Calculated properties

Task: estimate the GW (G0W0@PBE) result for rock-salt CaS (Fm-3m, no. 225) (+0.75% isotropic strain within the (001) plane).
Answer: theoretical min. direct gap 4.978 eV
Measurements on unstrained CaS (Fm-3m) find a smallest direct gap of 5.3 eV.

Q: What does r2SCAN give for antifluorite Rb2Te (-3% strain applied along the [001] axis)?
A: The theoretical min. direct gap is 2.490 eV.

Q: What does PBE give for rock-salt SSr (+0.75% isotropic strain within the (001) plane)?
A: The theoretical min. direct gap is 2.910 eV.
When unstrained SSr (NaCl type, Fm-3m) is measured, the smallest direct gap is 4.83 eV (single crystal, 2 K, direct gap at X point).

Q: What does PBE0@PBE give for tetragonal Ga2InN3 (I-4m2, no. 119)?
A: The theoretical min. direct gap is 2.414 eV.

Q: What does GW (G0W0@PBE) give for NaCl-type OSr (at 3 GPa)?
A: The theoretical min. direct gap is 4.971 eV.
Measurements on OSr (NaCl structure, Fm-3m) at ambient pressure find a smallest direct gap of 5.79 eV (2 K, at X).

Q: What does HSE06@PBE give for CuAu-ordered In0.5Ga0.5P (P-4m2, no. 115) (+1.5% isotropic strain within the (001) plane)?
A: The theoretical min. direct gap is 1.686 eV.
Experiment gives unstrained In0.5Ga0.5P (alloy, F-43m) a band gap of 1.92 eV (298 K, totally disordered alloy, near 1:1 Ga:In).

Q: What does PBE0 give for tetragonal AlN3Sc2 (I4/mmm, no. 139) (uniaxial ε_[001] = +4.5%, ε⊥ = 0)?
A: The theoretical min. direct gap is 2.309 eV.

Task: estimate the WC result for tetragonal Al3As2GaN2 (P-4m2, no. 115).
Answer: theoretical min. direct gap 0.542 eV

Q: What does HSE06 give for cubic BaCl2 (at 2 GPa)?
A: The theoretical min. direct gap is 6.954 eV.

Q: What does PBE0 give for tetragonal AsB2Sb (P-4m2, no. 115) (-1.5% isotropic strain within the (001) plane)?
A: The theoretical min. direct gap is 2.261 eV.

Q: What does HSE06@PBE give for niningerite (MgS) ([110], [001] shear strain component = +4.5%)?
A: The theoretical min. direct gap is 4.705 eV.

Task: estimate the HSE06 result for diamond cubic Si.
Answer: theoretical min. direct gap 3.320 eV
In the lab, it shows a smallest direct gap of 3.3 eV (diamond, 300 K).

Q: What does HSE06 give for rhombohedral KLaO2 (R-3m, no. 166)?
A: The theoretical min. direct gap is 5.218 eV.

Task: estimate the HSE06@PBE result for fluorite CdF2 (+1.6% isotropic strain within the (001) plane).
Answer: theoretical min. direct gap 5.534 eV
Experimentally, unstrained CdF2 (Fm-3m) has a smallest direct gap of 8.7 eV.

Q: What does PBEsol give for tetragonal AlAs2B (P-4m2, no. 115) (+1% isotropic strain within the (001) plane)?
A: The theoretical min. direct gap is 0.575 eV.

Q: What does GW (G0W0@PBE) give for α-GeTe?
A: The theoretical min. direct gap is 0.539 eV.

Q: What does GW (G0W0@PBE) give for ZnTe (F-43m)?
A: The theoretical min. direct gap is 2.280 eV.
Experiment gives it a band gap of 2.26 eV (298 K).

Q: What does PBE give for B3 BeS?
A: The theoretical min. direct gap is 5.798 eV.

Task: estimate the HSE06@PBE result for antifluorite K2Te.
Answer: theoretical min. direct gap 3.016 eV

Q: What does HSE06@PBE give for trigonal GeMgN2 (P3m1, no. 156)?
A: The theoretical min. direct gap is 1.458 eV.
Experiment gives GeMgN2 (Pna21) a band gap of 4.28 eV (film, optical transmittance).

Q: What does WC give for LuBi2O4Br (P4/mmm) (on the lattice of LuBi2O4Cl)?
A: The theoretical min. direct gap is 1.424 eV.

Q: What does r2SCAN give for cubic BaF2 (Fm-3m)?
A: The theoretical min. direct gap is 7.453 eV.
As measured, it has a smallest direct gap of 11.0 eV (fluorite, single crystal, Γ15-Γ1 interband transition, above exciton peak, reflection spectra).

Task: estimate the PBEsol result for cubic BeTe (F-43m, no. 216) (+2% strain applied along the [111] axis).
Answer: theoretical min. direct gap 3.287 eV
Experiment gives unstrained BeTe (F-43m) a smallest direct gap of 4.1 eV (298 K).

Q: What does HSE06@PBE give for rhombohedral N3Na (+1.6% isotropic strain within the (0001) plane)?
A: The theoretical min. direct gap is 5.821 eV.

Task: estimate the PBE+D3(BJ) result for AlBNP (R3m) (+1.5% shear strain between [1-100] and [0001]).
Answer: theoretical min. direct gap 1.711 eV

Q: What does HSE06@PBE give for trigonal CaP2Zn2 (P-3m1, no. 164) (at 20 GPa)?
A: The theoretical min. direct gap is 2.280 eV.

Task: estimate the PBEsol result for cubic H3KMg (Pm-3m, no. 221).
Answer: theoretical min. direct gap 4.582 eV

Q: What does HSEsol give for laurite (RuS2)?
A: The theoretical min. direct gap is 1.909 eV.
Experiment gives it a smallest direct gap of 1.85 eV.

Task: estimate the GW (G0W0@PBE) result for cristobalite-type AsBO4 (at 9 GPa).
Answer: theoretical min. direct gap 8.072 eV

Q: What does HSE06@PBE give for InGaN2 (R-3m) (-3% biaxial strain in the (0001) plane)?
A: The theoretical min. direct gap is 1.984 eV.
In the lab, In0.5Ga0.5N (alloy, wurtzite, P63mc) shows a band gap of 1.75 eV (film, 295 K, optical absorption).

Task: estimate the HSE06 result for cubic ClCs (F-43m, no. 216).
Answer: theoretical min. direct gap 5.845 eV
When ClCs (Pm-3m) is measured, the band gap is 8.3 eV.

Task: estimate the GW (G0W0@PBE) result for trigonal InN3Y2 (P-3m1, no. 164).
Answer: theoretical min. direct gap 2.665 eV